r²SCAN0 predicts that ScSbO4 (Cmmm) has a calculated Eg of 4.5 eV.
DFT (r2SCAN) predicts that BaAu2Sn2 (I4/mmm) has a calculated Eg of 0.0 eV.
hybrid DFT (HSE06) gives MoTiSiC3 (P3m1) a calculated Eg of 0.0 eV.
vdW-DF3-opt1 gives HfGe2 (Cmcm) (-3% biaxial strain in the (010) plane) a mean atomic volume of 17 Å^3/atom. Experimentally, unstrained HfGe2 (Cmcm) has a volume of 18.03 Å³/atom (diffraction).
HISS gives Pd8SiGe3 (I4mm) a density of electronic states g(E) within roughly 0.4 eV on either side of the Fermi level of 0.136 states/eV per atom and a ΔH_mix relative to Pd2Si (P4/nmm) and Pd2Ge (P4/nmm) of 2.661 meV/atom.
r²SCAN+rVV10 predicts that Mn2Ga2Ge (P-3m1) has a mean atomic volume of 15 Å^3/atom.
DFT-PBEsol gives MgHfO3 (magnesium hafnate) (R-3) a mean atomic volume of 11 Å^3/atom.
DFT-PBEsol predicts that Ba2PtZnN (P4/mmm) has a B0 of 60 GPa.